Formula	Symmetry	Case	Theory	Remark	Result	observed
In3Ga5As8	Pm	-	r²SCAN+rVV10	-	calculated largest energy gap near the Fermi level 0.413 eV; calculated HOMO-LUMO energy gap ΔE<sub>HL</sub> 0.413 eV	-
ZrS<sub>2</sub>Br<sub>2</sub>	-	Cl<sub>Br</sub> defect in a sheet, 3.57% Cl	HSE06	-	calculated largest energy gap near the Fermi level 2.519 eV; calculated HOMO-LUMO energy gap ΔE<sub>HL</sub> 2.519 eV	-
hexagonal cadmium selenide	-	Be<sub>Cd</sub> defect, 5.56% Be	vdW-DF3-opt2	-	calculated largest energy gap near the Fermi level 0.594 eV; calculated HOMO-LUMO energy gap ΔE<sub>HL</sub> 0.594 eV	undoped CdSe (hexagonal, P63mc): band gap = 1.74 eV
Zr<sub>3</sub>GeO<sub>8</sub>	I-42m, #121	-	DD-r²SCANH	-	calculated largest energy gap near the Fermi level 6.527 eV; calculated HOMO-LUMO energy gap ΔE<sub>HL</sub> 6.527 eV	-
Ag<sub>3</sub>NbSe<sub>2</sub>Te<sub>2</sub>	Cmm2, #35	Zn<sub>Ag</sub> defect (site 2 of 2), 1 in 12	revPBE0	doubtful	calculated largest energy gap near the Fermi level 1.202 eV	-
LuScZrO<sub>5</sub>	Cmc2<sub>1</sub>, #36	-	HSE06	-	calculated largest energy gap near the Fermi level 6.189 eV; calculated HOMO-LUMO energy gap ΔE<sub>HL</sub> 6.189 eV	-
FrCu<sub>3</sub>S<sub>2</sub>	P-3m1, #164	-	HSE06	-	calculated largest energy gap near the Fermi level 2.729 eV; calculated HOMO-LUMO energy gap ΔE<sub>HL</sub> 2.729 eV	-
GaAlBAs3	Cm	neutral As vacancy (site 2 of 3), 36-atom cell	LDA	doubtful: the moment doesn't fit the electron count, so bands are partly filled on this k-mesh	calculated largest energy gap near the Fermi level 0.420 eV; calculated HOMO-LUMO energy gap ΔE<sub>HL</sub> 0.000 eV	-
AgIn<sub>3</sub>P<sub>2</sub>Se<sub>2</sub>	P-4m2, #115	Tl<sub>In</sub> defect (next to 4 P), 1 in 12	HSE06	-	calculated largest energy gap near the Fermi level 0.837 eV; calculated HOMO-LUMO energy gap ΔE<sub>HL</sub> 0.837 eV	-
Cd2Zn4S5Se	Cm	-	HISS	-	calculated largest energy gap near the Fermi level 2.042 eV; calculated HOMO-LUMO energy gap ΔE<sub>HL</sub> 2.042 eV	-
Ga<sub>13</sub>Pb<sub>2</sub>Al<sub>10</sub>N<sub>25</sub>	P1, #1	close pair	PBEsol+D3	-	calculated largest energy gap near the Fermi level 1.602 eV; calculated HOMO-LUMO energy gap ΔE<sub>HL</sub> 0.627 eV	-
SrCaAl<sub>4</sub>O<sub>8</sub>	Imm2, #44	-	r²SCAN0	-	calculated largest energy gap near the Fermi level 7.156 eV; calculated HOMO-LUMO energy gap ΔE<sub>HL</sub> 7.156 eV	-
strontium metaniobate	C2/m, #12	-	GW (G₀W₀@r²SCAN)	-	calculated largest energy gap near the Fermi level 5.687 eV; calculated HOMO-LUMO energy gap ΔE<sub>HL</sub> 5.687 eV	SrNb2O6 (P21/c): band gap = 4.18 eV (powder, UV-vis diffuse reflectance absorption edge)
monoclinic indium germanate	-	Zr<sub>In</sub> defect, 1 in 6	r²SCAN+D3(BJ)	-	calculated largest energy gap near the Fermi level 2.823 eV; calculated HOMO-LUMO energy gap ΔE<sub>HL</sub> 0.000 eV	undoped In2Ge2O7 (C2/m): band gap = 4.43 eV
delafossite silver aluminum oxide	R-3m, #166	Ru<sub>Ag</sub> defect, 1 in 7	HSE06	doubtful	calculated largest energy gap near the Fermi level 1.021 eV	undoped AgAlO2 (R-3m): optical gap = 3.6 eV (powder, diffuse reflectance)
Ga<sub>4</sub>NP<sub>3</sub>	P3m1, #156	P<sub>Ga</sub><sup>0</sup> defect (site 2 of 4), 32-atom cell	HSE06	-	calculated largest energy gap near the Fermi level 0.207 eV; calculated HOMO-LUMO energy gap ΔE<sub>HL</sub> 0.000 eV	-
In<sub>4</sub>GaAl<sub>3</sub>Sb<sub>8</sub>	Fmm2, #42	-	PBEsol	doubtful: it relaxed to a cell whose proportions differ from the given one's by over 8%	calculated largest energy gap near the Fermi level 0.269 eV; calculated HOMO-LUMO energy gap ΔE<sub>HL</sub> 0.269 eV	-
Ga<sub>2</sub>AlSb<sub>3</sub>	Cm, #8	-	HSE06	-	calculated largest energy gap near the Fermi level 1.013 eV; calculated HOMO-LUMO energy gap ΔE<sub>HL</sub> 1.013 eV	-
cobalt(II) pyrophosphate	P2<sub>1</sub>/c, #14	Va<sub>O</sub><sup>0</sup> defect (site 3 of 4), 44-atom cell	HSE06	not the ground state	calculated largest energy gap near the Fermi level 3.894 eV; calculated HOMO-LUMO energy gap ΔE<sub>HL</sub> 3.894 eV; total spin moment per cell 24 μ_B; maximum atom-resolved spin moment 2.729 μ_B	-
MnGeO3	C2/c	Sb substituting for Ge, 1 in 8	HSE06	not the ground state; doubtful	calculated largest energy gap near the Fermi level 1.395 eV	-
BiIn<sub>3</sub>Sb<sub>2</sub>Te<sub>9</sub>	P1, #1	Bi<sub>In</sub><sup>0</sup> defect (site 3 of 3), 30-atom cell	HSE06+D3(BJ)	-	calculated largest energy gap near the Fermi level 0.347 eV; calculated HOMO-LUMO energy gap ΔE<sub>HL</sub> 0.347 eV	-
Mg<sub>5</sub>ZnO<sub>6</sub>	R32, #155	P<sub>O</sub> defect (site 1 of 3), 1 in 24	r²SCAN+rVV10	-	calculated largest energy gap near the Fermi level 1.309 eV; calculated HOMO-LUMO energy gap ΔE<sub>HL</sub> 0.854 eV	-
MgCdZn<sub>2</sub>Te<sub>4</sub>	P3m1, #156	-	HSE06	-	calculated largest energy gap near the Fermi level 2.017 eV; calculated HOMO-LUMO energy gap ΔE<sub>HL</sub> 2.017 eV	-
CdZn<sub>6</sub>Se<sub>3</sub>Te<sub>4</sub>	Cm, #8	-	HSE06	-	calculated largest energy gap near the Fermi level 1.016 eV; calculated HOMO-LUMO energy gap ΔE<sub>HL</sub> 1.016 eV	-